Simulation summary

- rhombohedral MgYSc₄Se₈ (space group R3m), neutral scandium-site vacancy (VSc) (4-fold site), 28 atoms per supercell: PBEsol density of states within about 0.4 eV of the Fermi level 0.320 states/eV per atom
- Cu3AsSe4 (space group I-42m), Bi substituting for As, 1 in 4: PBEsol density of states within about 0.4 eV of the Fermi level 0.448 states/eV per atom
- monoclinic Mo₂SiGe₃ (010) surface (space group Cm), slab thickness = 9.8 Å: vdW-DF3-opt1 density of states within about 0.2 eV of the Fermi level 0.565 states/eV per atom
- orthorhombic Ni₂InSn (space group Pmm2), neutral antisite tin on the indium sublattice (SnIn) (next to 1 In, 6 Ni and 2 Sn), 24 atoms per supercell: r2SCAN mean outward shift of the defect site's first shell of neighbours -0.006 Å, largest shift of a host atom 0.030 Å
- Y3Ag2In (space group P4/mmm), (110) surface, 5.1 Å film: HSE06 (remark: doubtful: it includes the strain energy of another functional's geometry) surface energy 1.04 J/m2
- ZrTiAs (space group I4/mmm): r2SCAN bulk modulus 145 GPa
- tetragonal Sr₂MgAu₄Ge₃ (space group P4̄m2), neutral antisite magnesium on the gold sublattice (MgAu) (site 3 of 3), vs. pure elements, 30 atoms/cell: HSE06 (remark: doubtful: it includes the strain energy of another functional's geometry) formation energy 1.35 eV
- SnSi3 (space group Imm2), (010) surface, 6.6 Å film, hydrogen-capped: N12-SX calculated band gap 1.51 eV
- wolframite-type NiMoO4 (space group P2/c), Li substituting for Ni, 1 in 4: HISS (remark: not the ground state) calculated widest gap near the Fermi level 3.118 eV, calculated gap between filled and empty levels 0.000 eV, net spin moment of the cell 5 μB, largest spin moment on one atom 1.624 μB; vs lab value: undoped NiMoO4 (P2/c): band gap 1.7 eV (polycrystal, 295 K, optical reflectance edge)
- trigonal KAgReCl₆ (space group P312): AM05 largest spin moment on one atom 2.271 μB
- Ag8Sn (space group I4/mmm), (001) surface, 6.1 Å film: r2SCAN mean distance to the nearest neighbour 2.873 Å, distance between the film's outermost nuclei 4.100 Å, shortest distance between two atoms 2.847 Å
- tetragonal lanthanum diantimonide (100) surface (space group P4/nmm), slab thickness = 9.0 Å: LDA calculated band gap 0.00 eV; vs lab value: bulk LaSb2 (Cmce): band gap 0 eV (a metal, no gap)
- tetragonal V₂NbTa₂C₅ (110) surface (space group I4/mmm), slab thickness = 4.3 Å: r2SCAN+SOC surface energy 1.63 J/m2
- Y4RuNi3 (space group P4/mmm), (110) surface, 4.7 Å film: r2SCAN+rVV10 density of states within about 0.2 eV of the Fermi level 0.818 states/eV per atom
- tetragonal AgInGeS₄ (space group I4̄), substitutional selenium impurity at the sulfur site (SeS), 1 out of 20: MACE-MPA-0 (machine-learned potential) substitution energy 0.09 eV
- CaAuZn₃, thin film exposing the (100) face, slab thickness of about 8 Å: HSE06 calculated band gap 0.00 eV
- orthorhombic Ca₂LaIr (010) surface (space group Pnma), slab thickness = 14.4 Å: mBEEF calculated band gap 0.00 eV
- tetragonal FrAuI₂Cl (100) surface (space group I4/mmm), slab thickness = 4.1 Å: r2SCAN surface energy 0.15 J/m2
- tetragonal IrPt₄Pd₃ (space group I4/mmm): r2SCAN calculated band gap 0.00 eV
- cubic CsKSiH₆ (110) surface (space group F4̄3m), slab thickness = 8.6 Å: MS-B86bl calculated smallest direct gap 2.859 eV
- rhombohedral Pd₃AuBi₂Sb₆ (space group R3̄): r2SCAN+SOC (remark: doubtful: it includes the strain energy of another functional's geometry) formation energy -0.23 eV/atom
- trigonal Hf₄S₃Se₄Te (space group P3m1): r2SCAN density of states within about 0.4 eV of the Fermi level 0.181 states/eV per atom
- Sc₃RhGaAl₂Sn₂, thin film exposing the (010) face, t_film ≈ 12 Å, surface ∥ parent {10-10}_hex, Zr replacing the outermost Sc: HSE06 calculated band gap 0.00 eV
- orthorhombic LaCrS₃ (001) surface (space group Pnma), slab thickness = 13.0 Å: PBEsol ionization energy 4.56 eV